Simulation summary

TaWCN [Pmm2]
functional: PBEsol
remark: doubtful: it includes the strain energy of another functional's geometry
energy of formation: -0.8 eV/atom

ScGaAlN3 [P3m1]
functional: PBE
energy of formation: -1.0 eV/atom

SnSSe, nanosheet
functional: r²SCAN+rVV10
remark: doubtful: it includes the strain energy of another functional's geometry
energy of formation: -0.4 eV/atom

V3Cr3Ga2 [Pmm2]
functional: PBE
energy of formation: -0.1 eV/atom

CdSn2Zn3O6 [Pmm2]
functional: MACE-MPA-0+D3(BJ) (machine-learned potential)
energy of formation: -1.2 eV/atom

Ag9In2Sn [P-3m1]
functional: WC
energy of formation: 0.0 eV/atom

lead(II) telluride [P63/mmc]
functional: r²SCAN+rVV10
energy of formation: -0.5 eV/atom
experiment: PbTe (Fm-3m): formation enthalpy -70.6 kJ/mol (at 298 K)

NiAgIn [P3m1]
functional: SevenNet-0 (machine-learned potential)
energy of formation: 0.0 eV/atom

In4PAs3 [Pc]
functional: LDA
energy of formation: -0.2 eV/atom

KScNiF6 [Imma]
functional: PBE+U
energy of formation: -3.4 eV/atom

hexagonal FeTe [P63/mmc]
functional: MACE-MPA-0 (machine-learned potential)
remark: doubtful: it includes the strain energy of another functional's geometry
energy of formation: 0.0 eV/atom

ZnGeS2 [R-3m]
functional: PET-OMat-S (machine-learned potential)
energy of formation: -0.3 eV/atom

Ag4S3 [R-3m]
functional: PBEsol
energy of formation: 0.1 eV/atom

ordered Zr0.5Ti0.5Si [Pmn21]
functional: PW91
remark: doubtful: it includes the strain energy of another functional's geometry
energy of formation: -0.8 eV/atom

SrZn2As2 [P-3m1]
functional: MACE-MPA-0 (machine-learned potential)
energy of formation: -0.7 eV/atom

PbZrBr6 [P312]
functional: MS2
remark: doubtful: it includes the strain energy of another functional's geometry
energy of formation: -1.4 eV/atom